Computed values

Q: What does PBE+D3(BJ) give for GaB3N3P (space group Pmm2)?
A: The ρ is 3.129 g/cm^3, the mean nearest-neighbour (NN) spacing is 1.550 Å, the unit cell dimension a is 2.805 Å, the length of lattice vector b is 6.551 Å, the lattice parameter c is 5.059 Å and the average distance from the Ga site to its 3 nearest neighbors is 1.814 Å.

Task: estimate the r²SCAN result for NbTi₂Si₂Ge (space group No. 10) (+1.5% biaxial strain in the (001) plane).
Answer: DOS near EF (about ±0.2 eV) 0.457 states/eV per atom, E(ε) − E(0) 4.275 meV/atom and ⟨σ∥⟩ (tension positive) 3.108 GPa

Task: estimate the PET-OMat-S (machine-learned potential) result for TlGaPAs (space group No. 25).
Answer: lowest optical-branch frequency at the BZ center (negative for an imaginary mode) 43.34 1/cm

Task: estimate the PBEsol result for CoAl (space group Cm) (+2% biaxial strain in the (010) plane).
Answer: longest Co bond length in the first coordination shell 2.923 Å and relative change in the (010) interplanar spacing -1.465 %

Task: estimate the PBE result for Co12ZnAl3 (space group P4/mmm).
Answer: net magnetization 1.0 μ_B/atom

Q: What does r²SCAN+D4 give for Mg₃Al₂O₆ (space group No. 160) (+1.6% biaxial strain in the (0001) plane, other dimensions held) (remark: doubtful)?
A: The hole effective mass (harmonic mean over directions) is 2.487 m_0.

Q: What does r²SCAN+rVV10 give for ordered HfS₁.₇₅Se₀.₂₅ (space group No. 156)?
A: The calculated Eg^dir is 1.398 eV.

Task: estimate the PBEsol result for MgZn₂S₂Se (space group No. 156).
Answer: single-crystal elastic constant C13 41.63 GPa, single-crystal elastic constant C33 117.2 GPa, single-crystal elastic constant C44 18.58 GPa, Voigt-Reuss-Hill Poisson ratio ν_VRH 0.336, vL (polycrystal) 5.055 km s⁻¹ and S-wave velocity of the polycrystalline material 2.512 km s⁻¹

Q: What does MACE-MPA-0 (machine-learned potential) give for Li6CaCl8 (space group Fm-3m)?
A: The VRH shear modulus G is 17.74 GPa, the modulus of elasticity (Hill average) is 44.50 GPa, the single-crystal elastic constant C11 is 46.88 GPa, the single-crystal elastic constant C12 is 21.83 GPa, the single-crystal elastic constant C44 is 22.40 GPa and the Voigt-Reuss-Hill Poisson ratio ν_VRH is 0.254.

Task: estimate the PBEsol result for ordered Sc₀.₅In₀.₅N (space group No. 166) (at 2 GPa).
Answer: volume strain εV -0.994 %

Task: estimate the PBEsol result for RbAgO (space group I4/mmm) (-0.5% biaxial strain in the (001) plane).
Answer: me* 0.49 m_0

Q: What does r²SCAN give for ordered Sn₀.₅Ge₀.₂₅Si₀.₂₅ (space group No. 25) (remark: doubtful)?
A: The DOS near EF (about ±0.2 eV) is 0.042 states/eV per atom.

Q: What does PBEsol give for Cd₃Zn₃STe₅ (space group No. 8)?
A: The me* is 0.08 m_0.

Task: estimate the WC result for TiCrAlC (space group No. 164) (-2% biaxial strain in the (0001) plane).
Answer: DOS near EF (about ±0.2 eV) 0.485 states/eV per atom, E(ε) − E(0) 10.69 meV/atom and ⟨σ∥⟩ (tension positive) -7.183 GPa

Task: estimate the PBE result for Li₂RhIn (space group No. 216) (on the lattice of Li2AgIn).
Answer: DOS near EF (about ±0.2 eV) 0.421 states/eV per atom and avg. Fermi velocity vF 6.578 10⁵ m/s

Q: What does HSE06@PBE give for GeHfO3 (space group Amm2)?
A: The calculated Eg^dir is 4.210 eV.

Task: estimate the EAM (force field) result for Pt₄Pd (space group No. 12) (-0.5% biaxial strain in the (001) plane).
Answer: E(ε) − E(0) 0.669 meV/atom and ⟨σ∥⟩ (tension positive) -1.415 GPa

Q: What does r²SCAN+rVV10 give for AuAg₃Sn₄ (space group No. 51) (remark: doubtful: it includes the strain energy of another functional's geometry)?
A: The formation energy from the elements is 0.0 eV/atom.

Q: What does PET-OMat-S (machine-learned potential) give for ordered Ta₀.₅Nb₀.₅P (space group No. 25)?
A: The formation energy from the elements is -1.0 eV/atom.

Task: estimate the BLYP result for manganese titanate-II (at 2 GPa).
Answer: calculated Eg^dir 1.166 eV

Task: estimate the HSE06 result for zinc-blende ZnO.
Answer: calculated Eg^dir 2.375 eV
As measured, ZnO (F-43m) has a band gap of 3.27 eV (zinc blende).

Q: What does PBEsol give for SnSi3 (space group R-3m) (on the lattice of GeSi3)?
A: The DOS near EF (about ±0.2 eV) is 0.430 states/eV per atom and the avg. Fermi velocity vF is 9.226 10⁵ m/s.

Q: What does PBE give for CoB (space group Pnma)?
A: The unit cell dimension a is 5.176 Å, the length of lattice vector b is 3.064 Å, the lattice parameter c is 3.923 Å, the ρ is 7.446 g/cm^3, the mean nearest-neighbour (NN) spacing is 1.964 Å and the shortest bond length from Co to its first coordination sphere is 2.085 Å.
In experiments on CoB (Pnma), a = 5.25, b = 3.042, c = 3.956 Å (powder X-ray diffraction, on the paper's own axes) and the density is 7.25 g/cm³ (291 K).

Task: estimate the PBEsol result for ordered Sn₀.₅Si₀.₅O₂ (space group No. 109).
Answer: ρ 5.811 g/cm^3, mean nearest-neighbour (NN) spacing 1.813 Å, unit cell dimension a 6.382 Å, lattice parameter c 5.916 Å and average distance from the Sn site to its 6 nearest neighbors 2.034 Å

Q: What does LDA give for an ultrathin sheet of cobalt(II) bromide?
A: The maximum local spin moment is 0.814 Bohr magnetons.

Q: What does PBEsol give for Hf₃Si₃N₈ (space group No. 5) (at 20 GPa)?
A: The volume is 10 Å3/atom.

Task: estimate the revPBE result for ordered AgTa₀.₅Nb₀.₅O₃ (space group No. 38).
Answer: lowest optical-branch frequency at the BZ center (negative for an imaginary mode) 36.17 1/cm

Q: What does r²SCAN give for AlBN₂ (space group No. 156)?
A: The me* is 0.49 m_0.

Q: What does PBE give for MoGeSi (space group No. 65) (-1.2% uniaxial strain along [001])?
A: The volume is 14 Å3/atom.

Task: estimate the r²SCAN+rVV10 result for chromium(II) bromide (space group No. 12) (remark: not the ground state).
Answer: volume 27 Å3/atom

Task: estimate the PBE result for MoFeCo (space group No. 63).
Answer: maximum local spin moment 1.600 Bohr magnetons

Q: What does revPBE give for Cu₂InScO₄ (space group No. 164)?
A: The me* is 0.49 m_0.